Compound & Space group & Case & Theory & Remark & Result & measured \\
\hline
BaLaCuTe3 & Pnma, No. 62 & neutral tellurium vacancy, Te-rich & r2SCAN+rVV10 & - & E_form 3.67 eV & - \\
Li3YPt2 & C2/m, No. 12 & - & r²SCAN & - & mass per unit volume 8.24 g cm⁻³; energy relative to the most stable decomposition products 22 meV atom⁻¹; crystal binding energy relative to isolated atoms 4.09 eV per atom; density of states at the Fermi level 0.36 per eV per atom & - \\
Eu3Ti2O5 & Immm & (001) surface & RPBE & - & DFT-RPBE CO adsorption energy -0.51 eV & - \\
YCu4Al & Cmmm & - & r²SCAN & - & formation energy per atom -0.33 eV per atom & - \\
Ba3PdBi2(101) & Pnma, No. 62 & - & r2SCAN+rVV10 & - & E_surf 0.51 J m-2 & - \\
ScGa35N36 & P3m1, No. 156 & - & r2SCANh & - & computed band gap in the presence of spin-orbit coupling 3.19 eV; mass per unit volume 6.07 g cm⁻³; energy relative to the most stable decomposition products 16 meV atom⁻¹ & - \\
PtSnO4 & P2/m & neutral O vacancy & r²SCAN & - & net magnetic moment of the vacancy supercell relative to the pristine supercell 0.00 μ_B & - \\
Zn2Ga2O5 & R3m, No. 160 & - & an optimally tuned hybrid (PBE-based, with a spin-orbit correction) & - & computed smallest vertical gap minus fundamental gap at the optimally tuned hybrid level 0.00 eV & - \\
Na3AlAs2 & Ibam, No. 72 & - & r²SCAN & - & bulk modulus B_0 25 GPa & - \\
Ni2Te4Br & Cmcm & - & r2SCAN+rVV10 & - & formation energy per atom -0.24 eV per atom & - \\
Zr3CoSi3 & C2/m, No. 12 & - & r²SCAN & - & elongation ratio of the Wulff shape 1.05; ECS flatness 1.06; percentage area of the main crystallographic form in the equilibrium habit 16 %; mean specific surface energy of the Wulff polyhedron 2.027 J m-2; energy of formation of a 5 nm nanocrystal -0.658 eV per atom; Wadell sphericity of the Wulff polyhedron 0.95 & - \\
La2Pd4GaGe3 & P-4m2 & (102) surface & r²SCAN & - & E_surf 1.19 J m-2 & - \\
ZnInAsTe & R3m, No. 160 & elements: In and Zn & HSE & - & lowest In–Zn antisite pair formation energy 0.36 eV & - \\
BeCdGe2P4 & I-4 & - & DD-r2SCANH with spin-orbit coupling & - & minimum direct energy gap less the fundamental gap with the dielectric-dependent hybrid DD-r²SCANH 0.30 eV & - \\
alpha-zinc diphosphate & - & - & r²SCAN & - & net magnetic moment μ 0.00 μB/atom & - \\
tetragonal CuRh2O4 & - & double counting: following, kelvin: 600 & r2SCAN+DMFT at 600 K with no U on the anions & - & relative DMFT spectral weight of the magnetic ions at the poorer gap edge (taken as 0 for no gap or a gap set by a wide band) 0.00 % & - \\
Be2SnSiP4 & I-4, No. 82 & - & a fit to the RPA's screening (on r2SCAN's bands) & - & screening wavenumber 1.26 Å⁻¹ & - \\
BaCu2GeSe4 & P3121, No. 152 & - & an optimally tuned hybrid with spin-orbit coupling & - & computed band gap E_g 1.95 eV & band gap 1.88 eV (powder) \\
Ag3AsSe4(103) & I-42m, No. 121 & - & r²SCAN & perhaps lowered by a distortion & E_surf 0.25 J m-2 & - \\
barium digermanate (BaGe2O5) & Cmce, No. 64 & (001) slab & r²SCAN & - & ionization potential 5.02 eV & - \\
Hf2Te & C2/m & - & GGA-PBEsol & - & net magnetic moment μ 0.00 μB/atom & - \\
Ta5W2(10-14) & R-3m, No. 166 & - & r²SCAN & - & E_vac − E_F 4.09 eV & - \\
NaZr5Te10 & P-1, No. 2 & - & r2SCAN+rVV10 & - & average volume per atom 31.8 Å3/atom & - \\
ZnP & Pbca & (111) surface & band alignment in G0W0 (on r2SCAN's bands) & about 0.3 eV more on a face of like energy & G0W0 ionization potential 4.82 eV; depth of the G0W0 conduction band minimum below the vacuum level at the most stable surface 3.44 eV & - \\
delta-Pd2Al3 & - & - & r²SCAN & - & elongation ratio of the Wulff shape 1.08; ECS flatness 1; mean specific surface energy of the Wulff polyhedron 1.46 J m-2; energy of formation of a 5 nm nanocrystal -0.616 eV per atom; Wadell sphericity of the Wulff polyhedron 0.92 & - \\
Er2Co2Sn & Cmmm & - & r²SCAN & 4f levels left out & computed band gap E_g 0.00 eV & - \\
Li4Ti2V3O10 & P-1, No. 2 & - & r2SCAN+U & the magnetic order is undecided & maximum local moment m_max 1.75 μ_B; saturation magnetization 0.00 T; energy of the lowest non-ferromagnetic order relative to the ferromagnetic state -68 meV per magnetic atom & - \\
Sc2NbB6 & P6/mmm, No. 191 & - & r²SCAN & - & net magnetic moment μ 0.00 μB/atom & - \\
K2P3(011) & Fddd, No. 70 & - & r²SCAN & - & E_surf 0.20 J m-2 & - \\
Cu2BeGeSe4 & I-42m, No. 121 & - & r²SCAN & - & G 35 GPa; Young's modulus E 90 GPa & - \\
NaTbSi2O6 & P-1 & - & HSE & - & average volume per atom 14.2 Å3/atom & - \\
SmNb2N4(100) & Pnma, No. 62 & - & r²SCAN & - & E_vac − E_F 2.50 eV & - \\